Computed values

In the lab, Sb2SeTe2 (R-3m) shows a band gap of 0.34 eV (296 K, optical transmission).
Task: estimate the HSE06@PBE result for Sb$_2$SeTe$_2$ (space group R3m).
Answer: computed direct band gap 0.243 eV